First-principles data

Crystal & Space group & System & Method & Remark & Result & measured \\
\hline
alpha-Cr & - & (111)-oriented surface, 5.7 Å thick & LDA (VWN) & doubtful: it includes the strain energy of another functional's geometry & E_surf 4.1 J/m2 & Cr (bcc, Im-3m): mean surface energy = 2.2 J/m² \\
Si & C2/m & (001) surface, 7.9 Å film, hydrogen-capped & revPBE & - & electron affinity χ 3.9 eV & - \\
delafossite PdCoO2 & R-3m & neutral O vacancy, 28-atom cell & PBEsol & - & density of electronic states g(E) within roughly 0.4 eV on either side of the Fermi level 0.419 states/eV per atom & - \\
Mg₄AlSb & R3̄m, #166 & Pb incorporated on the Mg sublattice (10-fold site), 1 out of 16 & r2SCAN & - & density of electronic states g(E) within roughly 0.4 eV on either side of the Fermi level 0.214 states/eV per atom & - \\
Ga₆P₅As & Pmm2, #25 & neutral As-on-P antisite (site 3 of 3), 24 atoms per supercell & PBE & - & calculated largest energy gap near the Fermi level 1.245 eV; calculated E_LUMO − E_HOMO 1.245 eV & - \\
H₄NF phase I & - & C incorporated on the N sublattice, 1 out of 6 & LDA & - & M_tot per cell 1 Bohr magnetons & - \\
SrLaI₄ & C2/c, #15 & (001)-oriented surface, 12.4 Å thick & PBEsol & doubtful: it includes the strain energy of another functional's geometry & E_surf 0.4 J/m2 & - \\
CoCuAl & F4̄3m, #216 & - & SevenNet-l3i5 (machine-learned potential) & - & incompressibility 137 GPa & - \\
KLiSnN₂ & P4̄m2, #115 & - & WC & - & calculated largest energy gap near the Fermi level 0.594 eV; calculated E_LUMO − E_HOMO 0.594 eV & - \\
full-Heusler MnNi₂Sb & - & (110)-oriented surface, 8.4 Å thick & WC & - & E_vac − E_F 4.5 eV & - \\
SiO₂ & Pna2₁, #33 & (010)-oriented surface, 14.1 Å thick & PBE & - & calculated electronic band gap 4.4 eV & bulk SiO2 (phase not stated): band gap = 9.0 eV (indirect) \\
ZrVNi₄ & C2/m, #12 & - & LDA & - & calculated electronic band gap 0.0 eV & - \\
Fe₃Co₂Ni & P4/mmm, #123 & - & PBE & - & net magnetization 2.1 μB/atom & - \\
CrOCl & Pmmn, #59 & - & PBEsol+U & - & maximum site-projected spin moment 3.011 Bohr magnetons & - \\
HfZrVN3 & P3m1 & (11-20) surface, 6.3 Å film & PBE & doubtful & average nearest-neighbor distance 2.044 Å; vertical distance between the film's topmost and bottommost nuclei 4.702 Å; closest atom–atom distance 1.931 Å & - \\
rutile TiO₂ & - & (110)-oriented surface, 9.7 Å thick & r2SCAN & - & IP 7.7 eV & ionisation energy = 8 eV ((110) face) \\